Computed values

Sr5Te4Se [C2/m]
functional: r²SCAN
volume: 36.4 Å³/atom

VNbY2O8 [I-4m2], (110) biaxial strain, ε = +1%
functional: PET-OMAD-S (machine-learned potential)
volume: 13.9 Å³/atom

Cr2FeCo9N3 [P-3m1]
functional: r²SCAN
volume: 10.5 Å³/atom

Ga2Al2ScN5 [I-4m2], (001) biaxial strain, ε = +1%
functional: HSE06
volume: 11.6 Å³/atom

NiPtFe3Mn [Pmm2]
functional: r²SCAN
remark: doubtful
volume: 12.9 Å³/atom

Li14P2N6O3 [P-3], +1.2% biaxial strain in the (0001) plane
functional: PET-OMat-S (machine-learned potential)
volume: 9.1 Å³/atom

AlZnCo2Ir2Ti2 [P-4m2]
functional: r²SCAN
volume: 13.4 Å³/atom

beta-Nb2C [P-31m], uniaxially strained by -2% along [11-20]
functional: PBEsol
volume: 13.6 Å³/atom

Cu3AgCo3 [I4mm]
functional: EAM (force field)
volume: 12.5 Å³/atom

Ga4Ca5Ge [P4/mmm]
functional: HISS+SOC
volume: 24.7 Å³/atom

ZrMgTe2 [P6_3/mmc]
functional: SOGGA11
volume: 25.3 Å³/atom

CdKRbTe [F-43m]
functional: PET-MAD-S 1.6 (machine-learned potential)
volume: 38.5 Å³/atom

Au4Cr [I4/m], ferromagnetic alignment
functional: r²SCAN
volume: 17.1 Å³/atom

InSb, (110) biaxial strain, ε = -0.8%
functional: PET-MAD-S 1.6 (machine-learned potential)
volume: 34.6 Å³/atom
measured: unstrained InSb (F-43m): volume 34.12 Å³/atom (diffraction)

Hg2Cd5Te7 [R3m]
functional: Stillinger-Weber (force field)
volume: 33.9 Å³/atom

Al5Ag2Ti [I4/mmm]
functional: PBEsol
volume: 15.8 Å³/atom

Li3TaO4 [P-421m]
functional: SCAN+rVV10
volume: 9.4 Å³/atom
measured: Li3TaO4 (C2/c): volume 9.43 Å³/atom (293 K, diffraction)

B2Al5As4Bi3 [R3m], at 1 GPa
functional: r²SCAN
volume: 23.4 Å³/atom

Pd2CaSrO6 [Amm2], uniaxially strained by -1.6% along [010]
functional: PBEsol
volume: 11.6 Å³/atom

PtFe7 [Cmmm], (010) biaxial strain, ε = -2%
functional: PBEsol
volume: 11.4 Å³/atom

Ba3SiN3 [R-3]
functional: MACE-MPA-0+D3(BJ) (machine-learned potential)
volume: 21.7 Å³/atom

SnFeNbLi [F-43m]
functional: r²SCAN
volume: 14.3 Å³/atom

NiPdRu2SiGe3 [P1], P1 ordering, 50% unlike pairs
functional: r²SCAN
volume: 14.4 Å³/atom

InPt5Co4 [P4/mmm]
functional: LDA
volume: 13.4 Å³/atom

Ni2WTiHf2Si6 [Cm]
functional: PBEsol
volume: 14.5 Å³/atom

Sb2Se2Te [R-3m]
functional: r2SCAN+D4
volume: 29.0 Å³/atom
measured: Sb2Se2Te (R3m): volume 28.79 Å³/atom (diffraction)

Zn4RuLu [F-43m]
functional: PET-OMat-S (machine-learned potential)
volume: 15.4 Å³/atom

Fe5Si [P4/mmm]
functional: r²SCAN
volume: 11.5 Å³/atom

TaZr4N4 [I4/m]
functional: PET-OMAD-S (machine-learned potential)
volume: 12.7 Å³/atom

C18H16N2O4 [P-1], (100) biaxial strain, ε = -1%
functional: rVV10
volume: 9.2 Å³/atom
measured: unstrained C18H16N2O4 (P-1): volume 9.92 Å³/atom (293 K, diffraction)

Ag4TiMg [Cmmm], uniaxially strained by +1.5% along [100]
functional: r²SCAN
volume: 17.3 Å³/atom

Al4NP2As [Pmm2]
functional: r2SCAN+SOC
volume: 17.9 Å³/atom